Simulation summary

## As4Fe2Hf7Ni2Zr in No. 8
PET-OMat-S (machine-learned potential) results
V/N: 17 Å³/atom

## LuNaOS in No. 43
DFT-r2SCAN results
remark: doubtful: the cell's symmetry or starting geometry may have kept it from a lower structure
V/N: 17 Å³/atom

## zirconium molybdate (ZrMo2O8) in No. 12
rev-vdW-DF2 results
V/N: 15 Å³/atom
experimental value: ZrMo2O8 (C2/c): volume 13.00 Å³/atom (diffraction)

## CuPb2 in No. 225
r²SCAN+SOC results
V/N: 25 Å³/atom

## Ir3RhSr2 in No. 166
DFT-r2SCAN results
V/N: 19 Å³/atom

## AuRuTi2 in No. 123
PET-OMat-S (machine-learned potential) results
V/N: 16 Å³/atom

## CuInSe2 in P-4m2
DFT-r2SCAN results
V/N: 25 Å³/atom
experimental value: CuInSe2 (I-42d): volume 24.30 Å³/atom (293 K, diffraction)

## Al2Nb3W3 in No. 155
DFT-PBEsol results
V/N: 16 Å³/atom

## O3SbSr in No. 146
DFT-PBEsol results
V/N: 15 Å³/atom

## ScZn3Zr2 in No. 123
HSE12s results
V/N: 19 Å³/atom

## CFeNa3O7Si in No. 11
HISS results
remark: not the ground state
V/N: 12 Å³/atom

## ordered Cd0.2Zn0.8S in No. 44
DFT-r2SCAN results
V/N: 21 Å³/atom